Q: What does r²SCAN+rVV10 give for Cd₅ClHS₆Zn (Pmn2₁)?
A: The ΔH_f is -0.79 eV atom⁻¹.

Experiment gives NiPt (P4/mmm) a formation enthalpy of -19 kJ/mol, or -0.096 eV/atom (298 K, calorimetry).
Task: estimate the r²SCAN result for NiPt (Pm).
Answer: ΔH_f -0.08 eV atom⁻¹

Measurements on LiFeO2 (cubic, Fm-3m) find a formation enthalpy of -769 kJ/mol, or -1.993 eV/atom (298 K).
Task: estimate the r²SCAN+U result for layered LiFeO2 (R-3m).
Answer: ΔH_f -1.92 eV atom⁻¹

Task: estimate the r²SCAN+rVV10 result for chalcopyrite In₀.₅Ga₀.₅P (I-42d).
Answer: ΔH_f -0.42 eV atom⁻¹

Q: What does r²SCAN give for CaGaNi (P4/nmm)?
A: The ΔH_f is -0.45 eV atom⁻¹.

Q: What does r²SCAN give for CaZn3Al2 (P6/mmm)?
A: The ΔH_f is -0.24 eV atom⁻¹.

Q: What does r²SCAN+rVV10 give for Ca₂Co₂MgSi₂ (I4/mmm)?
A: The ΔH_f is -0.43 eV atom⁻¹.

Task: estimate the r²SCAN result for BNi₄Sr (Pnma).
Answer: ΔH_f -0.17 eV atom⁻¹

Task: estimate the r²SCAN result for BeO₄Rb₂Si (P6₃mc).
Answer: ΔH_f -2.56 eV atom⁻¹

Task: estimate the r²SCAN+rVV10 result for Bi₆InMg₈ (R-3).
Answer: ΔH_f -0.25 eV atom⁻¹

Task: estimate the r²SCAN+U+rVV10 result for CoO₂ (P-3c1).
Answer: ΔH_f -0.80 eV atom⁻¹

Task: estimate the r²SCAN result for Ni₂Tm₂Zr (Pnnm).
Answer: ΔH_f -0.35 eV atom⁻¹

Task: estimate the r²SCAN+rVV10 result for F₁₂InNa₃Zn₄ (Pmc2₁).
Answer: ΔH_f -2.65 eV atom⁻¹

Task: estimate the r²SCAN+rVV10 result for La₃SbTe₃ (P2₁3).
Answer: ΔH_f -1.80 eV atom⁻¹

Task: estimate the r²SCAN+U+rVV10 result for Co₃Li₂O₆ (P-3m1).
Answer: ΔH_f -1.44 eV atom⁻¹

Task: estimate the r²SCAN result for FeNa₂S₃ (P2₁).
Answer: ΔH_f -0.83 eV atom⁻¹

Q: What does r²SCAN give for PtSi₄W (Cmce)?
A: The ΔH_f is -0.19 eV atom⁻¹.

Q: What does r²SCAN+U give for TlFe(BO3)2 (R-3)?
A: The ΔH_f is -2.00 eV atom⁻¹.

Task: estimate the r²SCAN result for DyInRh (P-62m).
Answer: ΔH_f -0.86 eV atom⁻¹

In experiments on AsNi (hexagonal, P63/mmc), the formation enthalpy is -72 kJ/mol (298 K).
Task: estimate the r²SCAN result for AsNi (Cmcm).
Answer: ΔH_f -0.18 eV atom⁻¹

Q: What does HSE06 give for N₂SnZr (P2/m)?
A: The ΔH_f is -0.66 eV atom⁻¹.

Q: What does r²SCAN+rVV10 give for Cs₂S₅Sc₄ (P-3m1)?
A: The ΔH_f is -1.85 eV atom⁻¹.

Q: What does r²SCAN give for CsZr10O4N8 (P21/m)?
A: The ΔH_f is -2.31 eV atom⁻¹.

Q: What does r²SCAN give for FeHg₃Mn₃PdRh₄ (Pmm2)?
A: The ΔH_f is -0.27 eV atom⁻¹.

Task: estimate the r²SCAN result for Ba₆Cu₃Ge₄Li₇MgS₂₄Si₂ (P1).
Answer: ΔH_f -1.35 eV atom⁻¹

Q: What does r²SCAN give for Co₇W (P-6m2)?
A: The ΔH_f is 0.16 eV atom⁻¹.

Q: What does HSE06+D3 give for GePRb (R3m)?
A: The ΔH_f is -0.35 eV atom⁻¹.

Task: estimate the HSE06+D3 result for ordered Hg₀.₅Zn₀.₅Se₀.₅S₀.₅ (R3m).
Answer: ΔH_f -0.55 eV atom⁻¹

Task: estimate the r²SCAN result for AcRhSi₃ (I4mm).
Answer: ΔH_f -0.79 eV atom⁻¹

Task: estimate the r²SCAN+rVV10 result for BeCdTe₂ (P3m1).
Answer: ΔH_f -0.29 eV atom⁻¹

Q: What does r²SCAN+rVV10 give for Mg4SnGe11Se24 (P2)?
A: The ΔH_f is -0.48 eV atom⁻¹.

Q: What does r²SCAN give for Br₄GaLi (I-4)?
A: The ΔH_f is -1.24 eV atom⁻¹.